First-principles data

DFT-HSE06 predicts that BaCaPd₂O₆ (Amm2, #38) (remark: without LO-TO splitting) has a highest zone-center phonon of 666 cm⁻¹.

PET-OMAD-S (machine-learned potential) gives Cs₂Al₂As₂S (C2/m, #12) (remark: without LO-TO splitting) a highest zone-center phonon of 405 cm⁻¹.

PET-OMat-S (machine-learned potential) predicts that Zn₅NiO₆ (C2/m, #12) (+4.5% shear strain between [100] and [010]) (remark: without LO-TO splitting) has a highest zone-center phonon of 489 cm⁻¹.

DFT-PBEsol predicts that wurtzite BN (+2.25% shear strain between [1-100] and [11-20]) (remark: without LO-TO splitting) has a highest zone-center phonon of 1118 cm⁻¹. In the lab, unstrained BN (hexagonal, AA' stacking, P63/mmc) shows a highest zone-centre phonon of 1366 cm⁻¹ (Raman spectroscopy).

DFT-PBEsol predicts that TaNbCu₃Al₃ (P4mm, #99) (+3% biaxial strain in the (001) plane, other dimensions held) (remark: without LO-TO splitting) has a highest zone-center phonon of 305 cm⁻¹.

DFT-PBEsol predicts that wurtzite BP (-2.4% uniaxial strain along [0001]) (remark: without LO-TO splitting) has a highest zone-center phonon of 833 cm⁻¹. As measured, unstrained BP (zinc blende, F-43m) has a highest zone-centre phonon of 794 cm⁻¹ (300 K, Raman scattering).

DFT-PBEsol predicts that Ti₂Si (I4/mcm, #140) (remark: without LO-TO splitting) has a highest zone-center phonon of 459 cm⁻¹.

DFT-PBEsol predicts that Ru₂CuAl₃ (Cmmm, #65) (remark: without LO-TO splitting) has a highest zone-center phonon of 391 cm⁻¹.